{"formula": "Pt2P", "sg": "P4/mmm, tetragonal", "xc": "r²SCAN", "density of states within about 0.4 eV of the Fermi level [states/eV per atom]": 0.360}
{"formula": "MgNbCu2", "sg": "Fm-3m, cubic", "xc": "HISS", "calculated band gap [eV]": 0.00}
{"formula": "InS", "sg": "Pnnm", "case": "+1.12% shear strain between [010] and [100]", "xc": "TASK", "onset of strong absorption (10 per μm) [eV]": 2.856, "reflectance at 589 nm [%]": 22.67, "refractive index at 589 nm": 2.818, "extinction coefficient at 589 nm": 0.000, "refractive index at 193 nm": 2.087, "extinction coefficient at 193 nm": 1.773}
{"formula": "Ag2SbInTe4", "sg": "C2, monoclinic", "xc": "HLE16", "calculated band gap [eV]": 1.00}
{"formula": "C12H10Cl2HgN2O4", "sg": "P-1, triclinic", "xc": "rVV10", "volume [Å³/atom]": 11.1, "lab value": "volume 11.63 Å³/atom (298 K, diffraction)"}
{"formula": "Y2ScAlN4", "sg": "Pmmm, orthorhombic", "xc": "HSE", "calculated smallest direct gap [eV]": 1.468}
{"formula": "VFe", "sg": "P4/nmm, tetragonal", "xc": "PET-OMat-S (machine-learned potential)", "formation energy [eV/atom]": -0.11}
{"formula": "TlYbF3", "sg": "Pm-3m, cubic", "case": "on the lattice of CsYbF3", "xc": "r²SCAN", "remark": "4f levels left out", "median energy of the optical transitions [eV]": 8.451}
{"formula": "platinum dioxide (PtO2)", "case": "two-dimensional crystal, on the lattice of SnO2", "xc": "optB88-vdW", "ionization potential [eV]": 7.37}
{"formula": "Mg2ZnO3", "sg": "P2_1/m, monoclinic", "xc": "r2SCAN+rVV10", "electron effective mass [m_e]": 0.33}
{"formula": "Au4CuIn4", "sg": "I-42m", "xc": "v2-sregTM", "calculated band gap [eV]": 0.00}
{"formula": "SnGe6Se3S2Te2", "sg": "Imm2, orthorhombic", "xc": "SOGGA11", "remark": "doubtful: it relaxed to a cell whose proportions differ from the given one's by over 8%", "calculated band gap [eV]": 0.00}
{"formula": "sodium hexafluorotantalate (NaTaF6)", "sg": "Fm-3m, cubic", "xc": "TM", "calculated band gap [eV]": 6.55}
{"formula": "Na9NTe3", "sg": "Pm-3m", "xc": "PET-MAD-S 1.6 (machine-learned potential)", "lowest optical phonon at the zone centre (negative if imaginary) [cm⁻¹]": 76.20}
{"formula": "C2H8CdI2N4O2", "sg": "P2_1/c, monoclinic", "xc": "r2SCAN+D3(BJ)", "volume [Å³/atom]": 13.5}
{"formula": "Sc6PAs5", "sg": "C2/m, monoclinic", "xc": "PET-MAD-S 1.6 (machine-learned potential)", "formation energy [eV/atom]": -1.62}
{"formula": "CsHg2TlTe4", "sg": "I222, orthorhombic", "xc": "r²SCAN", "volume [Å³/atom]": 42.4}
{"formula": "LaMnRuP2", "sg": "C2", "xc": "HSE", "calculated band gap [eV]": 0.00}
{"formula": "ScSiO", "sg": "R-3m, rhombohedral", "xc": "vdW-DF2", "remark": "doubtful: the gap is so narrow that the bands may be inverted", "hole mass (harmonic mean over directions) [m_e]": 0.979}
{"formula": "Nb2Co8NiTi", "sg": "P3m1", "xc": "PBEsol+DMFT", "largest lasting moment of a d shell in the paramagnet [μB]": 0.364, "largest instantaneous moment of a d shell [μB]": 1.750, "mass enhancement of the quasiparticles": 1.506}
{"formula": "K2HgSiTe4", "sg": "I-42m, tetragonal", "case": "-0.75% uniaxial strain along [001]", "xc": "HSE", "mean transverse strain [%]": 0.133}
{"formula": "MgZnGa2Al2O8", "sg": "Imm2, orthorhombic", "case": "-1.5% biaxial strain in the (001) plane", "xc": "SevenNet-l3i5 (machine-learned potential)", "volume [Å³/atom]": 10.1}
{"formula": "K2PdZn2Cl8", "sg": "C2/m, monoclinic", "xc": "r2SCANh", "calculated band gap [eV]": 2.98}
{"formula": "MgTiBr6", "sg": "R-3, rhombohedral", "xc": "WC", "elastic Debye temperature [K]": 230.4}